Task: estimate the r2SCAN+U result for Mn2V3O8 (P4332, #212).
Answer: bulk modulus B 137 GPa

Q: What does DFT (r2SCAN) give for Na5Sn2 (R-3m, #166)?
A: The bulk modulus B is 21 GPa.

Task: estimate the DFT (r2SCAN) result for Cd2SiO5 (Imm2, #44).
Answer: bulk modulus B 75 GPa

Task: estimate the DFT (r2SCAN) result for Ti3Ru4Si (R-3m, #166).
Answer: bulk modulus B 247 GPa

Task: estimate the DFT (r2SCAN) result for Zn2SnSiN4 (Pc, #7).
Answer: bulk modulus B 178 GPa

Task: estimate the r2SCAN+rVV10 result for Cd4ZnSe5 (I-4, #82).
Answer: bulk modulus B 57 GPa

Q: What does r2SCAN+rVV10 give for alpha-cuprous aluminum tetrachloride?
A: The bulk modulus B is 19 GPa.

Task: estimate the DFT (r2SCAN) result for Ti2AlGe3 (Amm2).
Answer: bulk modulus B 120 GPa

Task: estimate the DFT (r2SCAN) result for B2 YAg.
Answer: bulk modulus B 73 GPa
Measurements on it find a bulk modulus of 70.1 GPa (single crystal, from measured single-crystal elastic constants).

Task: estimate the DFT (r2SCAN) result for praseodymium oxysulfide (Pr2O2S) (P-3m1, #164).
Answer: bulk modulus B 112 GPa

Task: estimate the r2SCAN+rVV10 result for CaY2Te4 (P2/m, #10).
Answer: bulk modulus B 37 GPa

Q: What does DFT (r2SCAN) give for MgGeTeO6 (P42nm, #102)?
A: The bulk modulus B is 198 GPa.

Task: estimate the r2SCAN+rVV10 result for hexagonal Y2O2S (P-3m1).
Answer: bulk modulus B 130 GPa

Task: estimate the DFT (r2SCAN) result for TaMo (Cmmm, #65).
Answer: bulk modulus B 235 GPa

Task: estimate the DFT (r2SCAN) result for Tl2Ti2O7 (C2/m, #12).
Answer: bulk modulus B 119 GPa

Task: estimate the r2SCAN+rVV10 result for BeCdSn2As4 (I-4, #82).
Answer: bulk modulus B 64 GPa

Task: estimate the DFT (r2SCAN) result for tetragonal strontium nickel tungstate.
Answer: bulk modulus B 155 GPa

Task: estimate the DFT (r2SCAN) result for Sc3Ge2S (Immm, #71).
Answer: bulk modulus B 86 GPa

Task: estimate the DFT (r2SCAN) result for SrPbTi2O6 (Amm2).
Answer: bulk modulus B 105 GPa

Q: What does r2SCAN+U+rVV10 give for Gd2W4O15 (P21/c, #14)?
A: The bulk modulus B is 48 GPa.

Q: What does r2SCAN+U give for MgV5O10 (P1)?
A: The bulk modulus B is 149 GPa.

Q: What does DFT (r2SCAN) give for Al2Si2O7 (C2/c, #15)?
A: The bulk modulus B is 146 GPa.

Task: estimate the DFT (r2SCAN) result for Ta3Zn2N (P4132, #213).
Answer: bulk modulus B 224 GPa

Q: What does DFT-PBEsol give for Ca4LaTe5 (I4/mmm, #139)?
A: The bulk modulus B is 45 GPa.